First-principles data

GW (G₀W₀@PBEsol) run on InScN2 (P3m1) finished: calculated band gap = 2.25 eV
HSE06@PBE run on brucite MgH2O2 (P-3m1), +1% biaxial strain in the (0001) plane finished: calculated band gap = 6.28 eV
r2SCAN run on CaBe2P2 (P-3m1) finished: calculated band gap = 1.03 eV
SCAN run on ScAlN2 (P-4m2) finished: calculated band gap = 2.46 eV
GW (G₀W₀@PBE) run on rock salt cesium fluoride (Fm-3m), at 6 GPa finished: calculated band gap = 8.16 eV [expt.: CsF (Fm-3m) at ambient pressure: band gap = 10.0 eV]
HSE06@PBE run on NaN3 (R-3m), +2% uniaxial strain along [11-20] (remark: doubtful: the cells may differ in a second way, such as a distortion that only some of them made, so their differences needn't come from the stated change) finished: calculated band gap = 5.26 eV
PBEsol run on K3AgBr4 (Pm-3m) finished: calculated band gap = 1.34 eV
WC run on W2IrCu (Pmm2) finished: calculated band gap = 0.00 eV
vdW-DF run on cubic sodium sulphide, +2% (001) biaxial strain, out-of-plane dimension fixed finished: calculated band gap = 2.42 eV
GW (G₀W₀@PBE) run on ScGaN2 (P3m1), cell parameters taken from ScInN2 finished: calculated band gap = 2.14 eV
HSE06@PBE run on cubic KTO, (001) in-plane biaxial strain of +1.5% finished: calculated band gap = 3.85 eV [expt.: KTaO3 (Pm-3m): band gap = 3.5 eV (n-type)]
PBE run on rock salt strontium telluride (Fm-3m) finished: calculated band gap = 1.77 eV [expt.: smallest direct gap = 3.6 eV (optical spectroscopy)]